Computed values

Formula	Space group	System	observed	Theory	Remark	Result
hexagonal magnesium telluride (MgTe)	P6$_{3}$mc, #186	-	-	WC	-	lowest zone-center optical phonon frequency (negative if imaginary) 19.19 cm-1
AuAgZn2	Fm-3m	-	-	r2SCAN meta-GGA	-	density of states N(E) averaged over approximately E$_{F}$ ± 0.2 eV 0.234 states/eV per atom; average Fermi velocity 14.71 10⁵ m/s
trigonal ordered W$_{0.5}$Mo$_{0.5}$N	P$\bar{3}$m1, #164	-1% biaxial strain in the (0001) plane	-	r2SCAN meta-GGA	-	calculated band gap 0.00 eV
hexagonal manganese sulfide (MnS)	P6$_{3}$/mmc, #194	at 7.5 GPa	-	TPSS	-	magnetic moment 0.00 μ_B/atom
rhombohedral ordered AlSe$_{0.5}$S$_{0.5}$	R3m, #160	R3m order with 17% unlike pairs	-	PET-OMAD-S+D3(BJ) (machine-learned potential)	-	E$_{rel}$ (reference: R3m ordering, 33% unlike pairs) -0.303 meV/atom
NaCl-type GaTe	-	at 4 GPa	GaTe (C2/m) at ambient pressure: volume = 29.94 Å³/atom (diffraction)	WC	-	volume 23.7 Å^3/atom
tetragonal Ge$_{3}$C	P$\bar{4}$m2, #115	-	-	r2SCAN meta-GGA	doubtful: two programs disagree under PBEsol	ν$_{H}$ 0.208
GeSiS4	I-4	+3.6% uniaxial strain along [110], other dimensions held	-	GGA-PBE	doubtful	harmonic average of the effective mass of holes over crystal directions 1.417 mₑ
trigonal strontium hafnium tin sulfide (Sr$_{2}$HfSnS$_{6}$)	P$\bar{3}$m1, #164	at 4.5 GPa	-	GGA-PBEsol	-	volume 21.7 Å^3/atom
monoclinic zinc tungsten oxide (ZnWO$_{4}$)	P2/c, #13	-	-	GW (G0W0@PBEsol)	-	calculated smallest direct gap 4.346 eV
tetragonal strontium tin niobium oxide (Sr$_{2}$SnNbO$_{6}$)	P4/mmm, #123	-	-	r2SCAN meta-GGA	-	formation energy from the elements -2.78 eV per atom
cubic BaZrO3	Pm-3m	-	Debye temperature = 544 K (from elastic constants, ultrasonic pulse echo)	PET-MAD-S 1.6 (machine-learned potential)	-	aggregate compressional wave velocity V$_{P}$ 6.782 km s⁻¹; speed of sound (shear waves, polycrystal) 4.001 km s⁻¹; Debye characteristic temperature from elastic data 537.1 K
monoclinic TaTi$_{3}$Si$_{3}$Ge	Pm, #6	-	-	GGA-PBEsol	-	density of states N(E) averaged over approximately E$_{F}$ ± 0.2 eV 0.595 states/eV per atom
Ga4TeSeS2	P3m1	-2% (0001) biaxial strain	-	PET-MAD-S 1.6+D3(BJ) (machine-learned potential)	-	volume 23.5 Å^3/atom
MoSSe	-	sheet	-	HSE06@PBE	-	calculated smallest direct gap 2.111 eV
orthorhombic HfSi$_{2}$O$_{6}$	C222, #21	-0.8% biaxial strain in the (100) plane	-	PBE0	-	calculated band gap 7.32 eV